DFT results

1. InN (P6̄m2): LDA volume 15.3 Å³/atom; vs measured: InN (P63mc): volume = 15.39 Å³/atom (diffraction)
2. NiRuZrSi₂ (I4̄m2): revPBE volume 14.8 Å³/atom
3. W₂NbCN₂ (P6̄m2), uniaxial strain ε = -2.4% along [0001]: PET-OMAD-S (machine-learned potential) volume 10.2 Å³/atom
4. TiSiO4 (P2), +0.75% uniaxial strain along [010]: r²SCAN volume 15.5 Å³/atom
5. Ho2CoGa8 (P4/mmm): PBE volume 18.1 Å³/atom
6. Ti₃NbO₈ (C2/m), uniaxial strain ε = +1.2% along [100]: MACE-MPA-0 (machine-learned potential) volume 11.2 Å³/atom
7. V₂GeSn (P3m1): PBE volume 19.6 Å³/atom
8. Al₂Ga₃InN₆ (P3m1), (0001) biaxial strain, ε = +2.25%: PET-OMAD-S (machine-learned potential) volume 12.1 Å³/atom